Simulation summary

At the PBEsol level, NaInTe2 (I4/mcm, tetragonal) (at p = 1 GPa) shows an average volume per atom of 28.9 Å3/atom. Experimentally, NaInTe2 (I4/mcm) at ambient pressure has a volume of 31.53 Å³/atom (diffraction). According to RPBE, Y2Sc2InN5 (R3m) (-2.25% uniaxial strain along [0001]) has a calculated direct band gap of 1.316 eV. At the PBE level, HfZrN2 (C2/m, monoclinic) (+3% [001] uniaxial strain, lateral dimensions fixed) shows a density of states within about 0.2 eV of the Fermi energy of 0.254 states/eV per atom, a strain energy of 15.45 meV/atom and a uniaxial stress σ (positive in tension) of 13.36 GPa. According to PBE+D3, Au3Bi2Sn (C2/m, monoclinic) (remark: doubtful: it includes the strain energy of another functional's geometry) has an enthalpy of formation of 0.05 eV per atom. According to PBE, Ti3Te4 (C2/m, monoclinic) has a density of states within about 0.2 eV of the Fermi energy of 0.928 states/eV per atom. At the PBEsol level, Hf2N2S (P-3m1) shows an elastic Debye temperature θ_D of 411.3 K. At the MACE-MPA-0 (machine-learned potential) level, EuFe2As2 (I4/mmm) shows an average volume per atom of 16.6 Å3/atom. Measurements on EuFe2As2 (I4/mmm) find a volume of 18.50 Å³/atom (diffraction). According to MACE-MPA-0 (machine-learned potential), Al2InGaO6 (P-6m2) has a lowest zone-center optical phonon frequency (negative if imaginary) of -207.7 cm-1. At the PBEsol level, Co2AgPd (P2/m) shows a distance from silver to the closest atom in its first coordination shell of 2.646 Å and a longest Ag–X distance (X = first-shell neighbor) of 2.658 Å. According to PET-OMat-S (machine-learned potential), AlNbO4 (I41/a, tetragonal) (at p = 5 GPa) has an average volume per atom of 9.8 Å3/atom. According to MACE-MPA-0 (machine-learned potential), rock-salt TlI has an average volume per atom of 45.5 Å3/atom. In experiments on TlI (Pm-3m), the volume is 36.99 Å³/atom (diffraction). According to PBE, Au6InSn (P4/mmm, tetragonal) has a ρ of 15.24 g/cc, a mean NN distance of 2.993 Å, a lattice parameter a of 4.253 Å and a mean distance between the gold site and the 12 closest atoms of 3.010 Å. According to r2SCAN, V2MoS6 (P42/mnm, tetragonal) (at p = 5 GPa) has an average volume per atom of 17.1 Å3/atom. At the PBE+D3(BJ) level, Pb2ZrGeO6 (I4mm, tetragonal) (ordered Amm2 structure with 100% unlike-atom pairs) shows an average volume per atom of 12.8 Å3/atom. According to WC, TiNiAl2 (I4/mmm, tetragonal) has a density of states within about 0.2 eV of the Fermi energy of 1.059 states/eV per atom, a ⟨v_F⟩ of 2.202 10⁵ m/s, a DOS spin polarization near E_F of 8.69 % and a largest single-site spin moment (m_max) of 0.562 μB. At the PBE+U level, Pb5HfCr4O15 (Cmm2, orthorhombic) shows an enthalpy of formation of -1.99 eV per atom. According to GFN1-xTB (tight binding), W2MoReS8 (P3m1, trigonal) (+1.6% (11-20) biaxial strain, out-of-plane dimension fixed) (remark: doubtful: it relaxed to a cell whose proportions differ from the given one's by over 8%) has a density of states within about 0.4 eV of the Fermi energy of 0.206 states/eV per atom, a strain energy of 3.386 meV/atom and a mean biaxial stress (tension positive) of 1.889 GPa. According to GLLB-SC, Cd2ZnCl6 (C2/m, monoclinic) (+1.6% equibiaxial strain in (010)) (remark: doubtful) has a harmonic average of the effective mass of holes over crystal directions of 1.661 m0. At the r2SCAN level, L12 Nb3Si shows a ⟨v_F⟩ of 3.100 10⁵ m/s. At the LAK level, orthorhombic LaYO3 (Pnma) (started as Pna21) (remark: doubtful: it includes the strain energy of another functional's geometry) shows an enthalpy of formation of -3.86 eV per atom. According to PBEsol, CaPd2As2 (I4/mmm, tetragonal) has a density of states within about 0.2 eV of the Fermi energy of 0.385 states/eV per atom. At the PBE+D3(BJ) level, AgIn2Sn2 (I4/mmm, tetragonal) shows a density of states within about 0.2 eV of the Fermi energy of 0.411 states/eV per atom. At the PBEsol level, Al2Au (I4/mcm, tetragonal) (+0.75% equibiaxial strain in (110)) shows a density of states within about 0.2 eV of the Fermi energy of 0.360 states/eV per atom, a strain energy of 1.046 meV/atom and a mean biaxial stress (tension positive) of 0.953 GPa. At the r2SCAN level, SnGeC8 (R3m, rhombohedral) shows a density of states within about 0.2 eV of the Fermi energy of 0.119 states/eV per atom. At the PBE level, Hf4ZrCoBi9 (P4/n, tetragonal) shows a magnetization M of 0.00 μB per atom. At the PBEsol level, SrCaTi2O6 (Cmcm, orthorhombic) shows an average volume per atom of 11.5 Å3/atom. At the HSEsol level, a two-dimensional (2D) nanosheet of As2Br2ClI3 (remark: doubtful) shows an ionization potential of 7.09 eV. According to PBEsol, Mg5ZnO6 (C2/m) has an average volume per atom of 9.4 Å3/atom. According to PET-OMat-S (machine-learned potential), PdRu3 (Pm-3m, cubic) has an enthalpy of formation of 0.25 eV per atom. At the WC level, Ga5P2As3 (Imm2, orthorhombic) shows an average volume per atom of 22.1 Å3/atom. According to PBEsol, CuInSn (Cm, monoclinic) has a lattice parameter a of 6.146 Å, a b of 3.334 Å, a c lattice constant of 6.072 Å, a ρ of 7.932 g/cc, a mean NN distance of 2.667 Å and a lattice angle β of the conventional cell of 91.55 deg. According to PBEsol, TiNbAl2 (Fm-3m) (on the lattice of TiNbRu2) has a density of states within about 0.2 eV of the Fermi energy of 0.881 states/eV per atom, a ⟨v_F⟩ of 3.645 10⁵ m/s, an intraband plasma frequency ω_p (isotropic average) of 4.941 eV and a direction-averaged ρλ of 8.853 10⁻¹⁶ Ω m².